DFT results

Within AM05, AuBa2Pd4Sb3 (P-4m2) is found to have an atomic volume of 23.1 Å³/atom.

Within rSCAN, AgClRaS (P4/nmm) is found to have an atomic volume of 26.7 Å³/atom.

CFe2RuZn (P4/mmm) (at 10 GPa) was studied in PBEsol, where its atomic volume equals 10.8 Å³/atom.

Within r2SCAN, bixbyite nickel(III) oxide is found to have an atomic volume of 9.2 Å³/atom.

Within r2SCAN+D3(BJ), BrCN (I4mm) (remark: doubtful) is found to have an atomic volume of 26.1 Å³/atom.

Within HSE06, O5SSb2 (Cm) (at 5 GPa) is found to have an atomic volume of 13.7 Å³/atom.

InSbSe2Te (P3m1) was studied in LDA, where its atomic volume equals 26.4 Å³/atom.

Within r2SCAN, Ca4TiN4 (P-1) (-2% uniaxial strain along [001]) is found to have an atomic volume of 15.7 Å³/atom. Measurements on unstrained Ca4TiN4 (P-1) find a volume of 15.77 Å³/atom (diffraction).

Ni7Pt (Cmmm) (+2.4% biaxial strain in the (001) plane) was studied in MEAM (force field), where its atomic volume equals 11.7 Å³/atom.

Within PBEsol, AlHf2Nb (Cmcm) is found to have an atomic volume of 18.8 Å³/atom.

Within CHGNet 0.3.0 (machine-learned potential), Ba2HfSSeTe2 (Immm) (-0.8% biaxial strain in the (010) plane) is found to have an atomic volume of 33.1 Å³/atom.

Within PET-MAD-S 1.6 (machine-learned potential), HfNbSi2TaW (Ama2) is found to have an atomic volume of 16.1 Å³/atom.

Ga2NSc6 (Fm-3m) was studied in MACE-MPA-0 (machine-learned potential), where its atomic volume equals 19.0 Å³/atom.

Within PET-OMat-S (machine-learned potential), ordered K0.5Rb0.5CdIrCl6 (C2) (+1% uniaxial strain along [100]) is found to have an atomic volume of 30.3 Å³/atom.

GaP2Zr6 (P-62m) was studied in r2SCAN, where its atomic volume equals 19.4 Å³/atom.

Within PBEsol, InPd (Cmcm) is found to have an atomic volume of 19.8 Å³/atom.

Within PBEsol, AsRuSe (P21) (+2% biaxial strain in the (001) plane) is found to have an atomic volume of 17.9 Å³/atom.

Within r2SCAN+rVV10, NbW2S4Se2 (P-3m1) is found to have an atomic volume of 19.4 Å³/atom.

Within r2SCAN, Ag3AsSe3 (R3c) (+0.75% biaxial strain in the (0001) plane) is found to have an atomic volume of 24.0 Å³/atom. Measurements on unstrained Ag3AsSe3 (R3c) find a volume of 23.06 Å³/atom (diffraction).

Within r2SCAN, In2Tl2Al3As7 (R3m) is found to have an atomic volume of 26.6 Å³/atom.

FeGaPdRh (F-43m) was studied in PBEsol, where its atomic volume equals 13.5 Å³/atom.

Within r2SCAN, Ba3O9Te2 (R-3m) is found to have an atomic volume of 14.5 Å³/atom. Experimentally, Ba3O9Te2 (P63/mmc) has a volume of 15.19 Å³/atom (diffraction).

Within r2SCAN, Ba2IrNiZn6 (R-3m) (-1% uniaxial strain along [1-100]) is found to have an atomic volume of 21.5 Å³/atom.

CuNb16Pt (Cmmm) (+1.6% biaxial strain in the (010) plane) was studied in PBEsol, where its atomic volume equals 17.3 Å³/atom.